DFT results

Crystal & Space group & observed & Theory & Volume [Å³ per atom] \\
\hline
Au & Fm-3m & volume = 16.88 Å³/atom (293 K, diffraction) & EAM (force field) & 17.0 \\
Mg2Hg2ZnTe5 & Cm & - & PET-OMat-S (machine-learned potential) & 34.3 \\
Mg2Si & Fm-3m & volume = 21.34 Å³/atom (diffraction) & r2SCAN & 21.1 \\
ordered ScIn$_{0.5}$Ga$_{0.5}$O$_3$ & R3 & - & rVV10 & 11.9 \\
Pt$_3$PdSe$_8$ & R-3 & - & MACE-MPA-0 (machine-learned potential) & 20.0 \\
zinc-blende Sn$_{0.5}$Si$_{0.5}$ & - & - & r2SCAN & 27.4 \\
Hf$_3$Ge$_2$ & P4/mbm & - & PBEsol & 18.3 \\
wurtzite AlP & P63mc & - & PBEsol & 20.5 \\
SnGe2 & Cm & - & GFN1-xTB (tight binding) & 26.9 \\
GaAlSc$_3$YN$_6$ & C2 & - & PBE & 11.5 \\
B3 beryllium sulphide & - & - & LDA & 13.9 \\
chalcopyrite BeSiAs$_2$ & I-42d & - & MACE-MPA-0 (machine-learned potential) & 19.4 \\
ordered TlGaSe$_{0.5}$Te$_{0.5}$S & Pma2 & - & PBEsol & 25.3 \\
PbSiAsSb & R3m & - & LDA & 31.6 \\
ordered Hf$_{0.5}$Zr$_{0.5}$CoNiSi$_2$ & C2/m & - & WC & 13.3 \\
ordered InAs$_{0.5}$Sb$_{0.5}$ & P-4m2 & - & PBE & 33.3 \\
AuCu4 & R-3m & - & LDA & 12.3 \\
low quartz (silicon dioxide) & - & volume = 12.62 Å³/atom (diffraction) & non-SCC DFTB (tight binding) & 12.3 \\
Al$_2$InN$_2$As & P3m1 & - & PBEsol & 15.7 \\
ordered YSc$_{0.5}$Al$_{1.5}$N$_3$ & Pmmm & - & PET-OMat-S (machine-learned potential) & 11.5 \\
MoW$_2$TaS$_8$ & P1 & - & PBE+D3(BJ) & 17.5 \\
TaSc$_3$O$_7$ & C222$_1$ & - & MACE-MPA-0 (machine-learned potential) & 12.0 \\
CdCsI$_2$Br & P4/mmm & - & LDA & 37.2 \\
AgTa & P4/nmm & - & PET-MAD-S 1.6 (machine-learned potential) & 17.6 \\
ferroelectric LiNbO3 & R3c & volume = 10.62 Å³/atom (300 K, diffraction) & PBE & 10.9 \\
2H-WS2 & P63/mmc & volume = 17.68 Å³/atom (diffraction) & PET-OMAD-S+D3(BJ) (machine-learned potential) & 16.5 \\
MoIn & Pm-3m & - & PBE & 18.2 \\
Ba-122 (Ba-122) & - & volume = 20.43 Å³/atom (293 K, diffraction) & PBEsol & 18.8 \\
Sn$_2$ZrGeO$_8$ & I-4 & - & MACE-MPA-0+D3(BJ) (machine-learned potential) & 11.1 \\
α-PbO & P4/nmm & volume = 19.65 Å³/atom (30 K, diffraction) & PET-OMat-S+D3(BJ) (machine-learned potential) & 20.1 \\
ordered Ba$_{0.5}$Sr$_{0.5}$Zr$_{0.5}$Ti$_{0.5}$O$_3$ & Pmm2 & - & MACE-MPA-0 (machine-learned potential) & 14.1 \\
Ga$_5$InAs$_2$PSb$_3$ & Cm & - & SevenNet-l3i5 (machine-learned potential) & 26.8 \\